Calculated properties

Ge2Sc2Te5 (P-3m1) by rVV10 => lowest optical phonon frequency at Γ (imaginary shown as negative) -28.03 cm-1
ZrVCl₆ (Fm-3m, cubic) by GGA-PBE (remark: not the ground state) => lowest optical phonon frequency at Γ (imaginary shown as negative) -62.38 cm-1
titanium disulfide (P-3m1, trigonal), under biaxial strain of +1.5% in the (0001) plane by LDA => lowest optical phonon frequency at Γ (imaginary shown as negative) 166.6 cm-1
Ge₅Si (P-3m1, trigonal), under biaxial strain of -1% in the (0001) plane by GFN1-xTB (tight binding) => lowest optical phonon frequency at Γ (imaginary shown as negative) 32.23 cm-1
Zr₃GeO₈ (Pmmm, orthorhombic) by rigid-ion Morse (force field) => lowest optical phonon frequency at Γ (imaginary shown as negative) -28.43 cm-1
wurtzite boron arsenide by GGA-PBEsol => lowest optical phonon frequency at Γ (imaginary shown as negative) 130.3 cm-1, one-third of the trace of the high-frequency dielectric tensor 9.715, static refractive index n(0) averaged over directions 3.117 [observed: BAs (F-43m): refractive index = 3.29 (at 657 nm, Fabry-Perot interference)]
ordered Mg₀.₄Zn₀.₆O (R3m, rhombohedral) by rigid-ion Morse (force field) => lowest optical phonon frequency at Γ (imaginary shown as negative) 54.05 cm-1
ScInGaN3 (P-3m1), on the lattice of ScInAlN3 by GGA-PBE => lowest optical phonon frequency at Γ (imaginary shown as negative) 77.73 cm-1
Al₃PAs₂ (Imm2, orthorhombic) by GGA-PBEsol => lowest optical phonon frequency at Γ (imaginary shown as negative) 91.98 cm-1, one-third of the trace of the high-frequency dielectric tensor 9.140, static refractive index n(0) averaged over directions 3.023
ordered In₀.₂₅Ga₀.₇₅Te₀.₅Se₀.₅ (P3m1, trigonal), -2% uniaxial deformation along [0001] by PBE+D3(BJ) => lowest optical phonon frequency at Γ (imaginary shown as negative) 23.50 cm-1
Ti3VSi4 (Pmmm) by GGA-PBE => lowest optical phonon frequency at Γ (imaginary shown as negative) 81.79 cm-1
ordered Si₂.₅Ge₀.₅P₄ (Pm, monoclinic) by PET-MAD-S 1.6 (machine-learned potential) => lowest optical phonon frequency at Γ (imaginary shown as negative) -110.3 cm-1